We ran r2SCAN on rhombohedral Rb4ZnAs2 (space group #166) and found that its average κL at 300 K is 0.784 W/(m·K), its κL perpendicular to c at 300 K is 0.863 W/(m·K), its phonon thermal conductivity along the c-axis at 300 K is 0.627 W/(m·K) and its mean phonon thermal conductivity κph at 300 K, excluding phonon-isotope scattering is 0.786 W/(m·K).
We ran PET-MAD-S 1.6 (machine-learned potential) on normal spinel MgIn2O4 and found that its average κL at 300 K is 24.60 W/(m·K) and its mean phonon thermal conductivity κph at 300 K, excluding phonon-isotope scattering is 24.70 W/(m·K).
When cubic HgTe (space group #216) (+0.5% isotropic strain within the (110) plane) is calculated with r2SCAN (remark: doubtful), the average κL at 300 K is 1.304 W/(m·K) and the mean phonon thermal conductivity κph at 300 K, excluding phonon-isotope scattering is 1.306 W/(m·K). When unstrained HgTe (F-43m) is measured, the thermal conductivity is 0.02 W/(cm K).
When SnSi3 (space group P-4m2) (at 2 GPa) is calculated with PET-MAD-S 1.6 (machine-learned potential), the average κL at 300 K is 59.95 W/(m·K), the κL perpendicular to c at 300 K is 65.43 W/(m·K), the phonon thermal conductivity along the c-axis at 300 K is 48.98 W/(m·K) and the mean phonon thermal conductivity κph at 300 K, excluding phonon-isotope scattering is 67.10 W/(m·K).
When MgCdC2N4 (space group R-3m) (2 + 2 superlattice) is calculated with r2SCAN, the average κL at 300 K is 6.023 W/(m·K), the κL perpendicular to c at 300 K is 6.771 W/(m·K), the phonon thermal conductivity along the c-axis at 300 K is 4.528 W/(m·K) and the mean phonon thermal conductivity κph at 300 K, excluding phonon-isotope scattering is 6.084 W/(m·K).
We ran r2SCAN on tetragonal InGaAl2Sb4 (space group #115) (at 2 GPa) and found that its average κL at 300 K is 19.00 W/(m·K), its κL perpendicular to c at 300 K is 20.76 W/(m·K), its phonon thermal conductivity along the c-axis at 300 K is 15.47 W/(m·K) and its mean phonon thermal conductivity κph at 300 K, excluding phonon-isotope scattering is 19.20 W/(m·K).
When tetragonal ordered In0.75Al0.25As (space group #115) is calculated with PET-OMat-S (machine-learned potential), the average κL at 300 K is 13.93 W/(m·K), the κL perpendicular to c at 300 K is 15.15 W/(m·K), the phonon thermal conductivity along the c-axis at 300 K is 11.48 W/(m·K) and the mean phonon thermal conductivity κph at 300 K, excluding phonon-isotope scattering is 13.94 W/(m·K).
We ran PET-OMAD-S+D3(BJ) (machine-learned potential) on tellurobismuthite (Bi2Te3) and found that its average κL at 300 K is 2.865 W/(m·K), its κL perpendicular to c at 300 K is 2.853 W/(m·K), its phonon thermal conductivity along the c-axis at 300 K is 2.888 W/(m·K) and its mean phonon thermal conductivity κph at 300 K, excluding phonon-isotope scattering is 2.891 W/(m·K). When it is measured, the thermal conductivity is 1.45 W/(m K) (p-type), the thermal conductivity is 2 W/(m K) (single crystal, 2.3e+19 carriers per cm³, in the basal plane, 300 K, n-type) and the thermal conductivity is 1.29 W/(m K) (single crystal, along c).
We ran PET-OMat-S (machine-learned potential) on beta-Si3N4 (-1% axial strain in the [0001] direction) and found that its average κL at 300 K is 153.3 W/(m·K), its κL perpendicular to c at 300 K is 107.0 W/(m·K), its phonon thermal conductivity along the c-axis at 300 K is 245.8 W/(m·K) and its mean phonon thermal conductivity κph at 300 K, excluding phonon-isotope scattering is 160.1 W/(m·K). In the lab, unstrained Si3N4 (P63/m) shows a thermal conductivity of 30 W/(m K) (ceramic, hot-pressed with sintering aids) and a thermal conductivity of 69 W/(m K) (in the basal plane, 300 K). In the lab, unstrained Si3N4 (β, P63/m) shows a thermal conductivity of 180 W/(m K) (single crystal, along c, single grain within a sintered ceramic, thermoreflectance microscopy).
When AlSb (space group F-43m) (+0.8% biaxial strain in the (110) plane) is calculated with PET-OMat-S (machine-learned potential), the average κL at 300 K is 38.75 W/(m·K) and the mean phonon thermal conductivity κph at 300 K, excluding phonon-isotope scattering is 40.05 W/(m·K). Measurements on unstrained AlSb (F-43m) find a thermal conductivity of 56 W/(m K) (300 K).
We ran PET-OMAD-S+D3(BJ) (machine-learned potential) on stishovite (SiO2) (space group P42/mnm) (-1% uniaxial strain along [100]) and found that its average κL at 300 K is 97.05 W/(m·K), its κL perpendicular to c at 300 K is 79.95 W/(m·K), its phonon thermal conductivity along the c-axis at 300 K is 131.2 W/(m·K) and its mean phonon thermal conductivity κph at 300 K, excluding phonon-isotope scattering is 99.48 W/(m·K). In the lab, unstrained SiO2 (P42/mnm) shows a thermal conductivity of 80 W/(m K) (single crystal, 295 K, time-domain thermoreflectance).
When hexagonal ordered Mg0.5Zn0.5O (space group #187) is calculated with PET-OMat-S (machine-learned potential), the average κL at 300 K is 23.76 W/(m·K), the κL perpendicular to c at 300 K is 19.25 W/(m·K), the phonon thermal conductivity along the c-axis at 300 K is 32.78 W/(m·K) and the mean phonon thermal conductivity κph at 300 K, excluding phonon-isotope scattering is 24.56 W/(m·K).